First-principles data

With DFT-r2SCAN, we obtain for the H interstitial in Cu$_5$ZrSb (P4/nmm, No. 129) a binding energy of one added H atom of 0.02 eV, a volume that one added H atom takes up of 1.7 Å³ and a change of the cell's net moment with one H atom added of 0.00 μB.

Calculations on Pd$_4$NaCsAs$_4$ (C2/m, No. 12) with DFT-r2SCAN yield a volume of 23.0 Å³ per atom.

With DFT-r2SCAN, we obtain for a (001)-oriented surface of AlAu$_6$V$_2$C (Pm, No. 6) a surface energy of 0.87 J/m².

With DFT-r2SCAN, we obtain for GaO$_2$H (P2$_1$/c, No. 14) a density of 5.52 g/cm³, an energy above competing phases of 30 meV/atom and a cohesive energy of 4.41 eV/atom. Experiment gives GaO2H (orthorhombic, Pnma) a density of 5.23 g/cm³ (298 K).

With DFT-r2SCAN, we obtain for CeAlSi2 (P-3m1) a density of 4.45 g/cm³, an energy above competing phases of -7 meV/atom, a cohesive energy of 4.75 eV/atom and a states at Fermi level of 0.38 per eV per atom.

Calculations on rosiaite (PbSb$_2$O$_6$) with a learned potential, on slabs that it relaxed and DFT didn't yield a mean surface energy of the equilibrium shape, from slabs that a learned potential relaxed and DFT didn't of 0.89 J/m², a share of the equilibrium shape on its main form of face, from slabs that a learned potential relaxed and DFT didn't of 33 %, a flatness of the equilibrium shape, from slabs that a learned potential relaxed and DFT didn't of 2.04, an elongation of the equilibrium shape, from slabs that a learned potential relaxed and DFT didn't of 1 and a sphericity of the equilibrium shape, from slabs that a learned potential relaxed and DFT didn't of 0.88.

With DFT-HSE06, we obtain for Cs2NaBiBr6 (Fm-3m) a computed least direct gap of 4.08 eV.

Calculations on BeZn$_2$Te$_3$ (Imm2, No. 44) with DFT-HSE06 yield a volume of 26.6 Å³ per atom.

Calculations on MoSe2, doped with 10^20.7 cm⁻³ Nb, grown at 1100 °C with anion share 0.7 with HSE06 defect energies with mass action yield a log10 of the holes per cm³ of 20.70 and a supersaturation of -0.164 eV.

Calculations on UHgO$_4$ (Cmmm, No. 65) with r2SCAN+rVV10 yield a density of 9.21 g/cm³, an energy above competing phases of -2 meV/atom and a cohesive energy of 5.34 eV/atom.

With DFT-r2SCAN, we obtain for Si: the Si(001) surface with 2 Sn and 1 H added, structure 1c7173 an energy from the start of -0.72 eV.

Calculations on a (21$\bar{3}$0)-oriented surface of hexagonal PbPt with r2SCAN+rVV10 yield a surface energy of 1.03 J/m².

Calculations on a (10$\bar{1}$0)-oriented surface of CrCa$_3$N$_3$H (P6$_3$/m, No. 176) (without spin polarization) with r2SCAN+rVV10 yield a surface energy of 1.17 J/m².

Calculations on CuSrSi (P6$_3$/mmc, No. 194) with r2SCAN+rVV10 yield a formation energy of -0.38 eV per atom.

Calculations on the (001) surface of CsPd3Bi2 (I4mm) (another cut) with r2SCAN+rVV10 yield a surface energy of 0.58 J/m².

With DFT-r2SCAN, we obtain for the (210) surface of BaAuGa (P213) a surface energy of 0.72 J/m².

Calculations on rhombohedral YOCl with PBEsol ΔSCF, scaled to measurement yield an estimated energy of Ce³⁺'s lowest 4f-5d absorption of 3.18 eV.

Calculations on NbIO$_6$ (P$\bar{4}$2$_1$m, No. 113) with DFT-HSE06 yield a computed band gap of 3.03 eV.

Calculations on Ca$_9$Sr$_2$O$_{11}$ (C2/m, No. 12) with DFT-r2SCAN yield a formation energy of -3.15 eV per atom.

With DFT-PBE, we obtain for the +0.5% strained H$_3$C-Si-O-Si(NH)-F surface dimer a strain and crowding energy of 0.77 eV per dimer and an ionisation energy of 4.79 eV.

Calculations on Mo$_3$In$_2$O$_{12}$ (Pbcn, No. 60) with DFT-r2SCAN yield a volume of 18.5 Å³ per atom.

Calculations on ZnYRbTe$_3$ (R3m, No. 160) with DFT-HSE06 yield a computed least direct gap of 1.97 eV.

Calculations on a (010)-oriented surface of Al$_2$PdLu (Cmcm, No. 63) with RPBE yield an adsorption energy of N by RPBE of -1.61 eV.

Calculations on WLiRbO$_4$ (I$\bar{4}$, No. 82) with DFT-HSE06 yield a computed band gap of 6.50 eV.